Calculated properties

| formula | symmetry | system | lab value | functional | volume per atom [Å³/atom] |
|---|---|---|---|---|---|
| tetragonal scandium platinum antimonide (ScPt5Sb) | P4/mmm | - | - | hybrid DFT (HSE06) | 17.2 |
| NdNiAl2 | Cmcm | +2% uniaxial strain along [001] | - | DFT (PBEsol) | 18.4 |
| trigonal Ti2Si2MoC5 | P3m1 | - | - | DFT (PBEsol) | 11.8 |
| cubic barium niobium iridium oxide (Ba2NbIrO6) | Fm-3m | - | - | SevenNet-l3i5 (machine-learned potential) | 13.9 |
| Pb3Hg2S4Te | Imm2 | - | - | PET-OMat-S (machine-learned potential) | 34.4 |
| LiScNbCoCu2Al3 | Pm | - | - | hybrid DFT (HSE06) | 15.2 |
| hexagonal silver nickel sulfide (AgNiS2) | P6_3/mmc | - | - | DFT (r2SCAN) | 17.4 |
| ZnMg4S2Se3 | I-4m2 | - | - | SevenNet-l3i5 (machine-learned potential) | 24.7 |
| orthorhombic Ge2Te2Se | Cmc2_1 | - | - | SG4 | 24.7 |
| monoclinic barium tin oxide (BaSnO3) | P2_1/m | - | BaSnO3 (Pm-3m): volume = 13.87 Å³/atom (diffraction) | rigid-ion Morse (force field) | 21.5 |
| AcCd2BiO6 | R3 | R3 order with 62% unlike pairs | - | hybrid DFT (HSE06) | 14.9 |
| rhombohedral titanium chromium telluride (Ti3CrTe6) | R-3 | - | - | r²SCAN+rVV10 | 25.6 |
| rhombohedral lead tin sulfide (Pb4SnS5) | R-3m | - | - | vdW-DF-C09 | 25.9 |
| orthorhombic intermetallic Mg3Au2Zn | Cmmm | uniaxial strain ε = -3% along [010] | - | DFT (r2SCAN) | 17.1 |
| tetragonal lanthanum rhodium phosphide (LaRhP) | I4_1md | - | - | vdW-DF3-opt2 | 20.4 |
| monoclinic intermetallic HfTi2Zn2Al2 | C2/m | - | - | PET-MAD-S 1.6 (machine-learned potential) | 16.2 |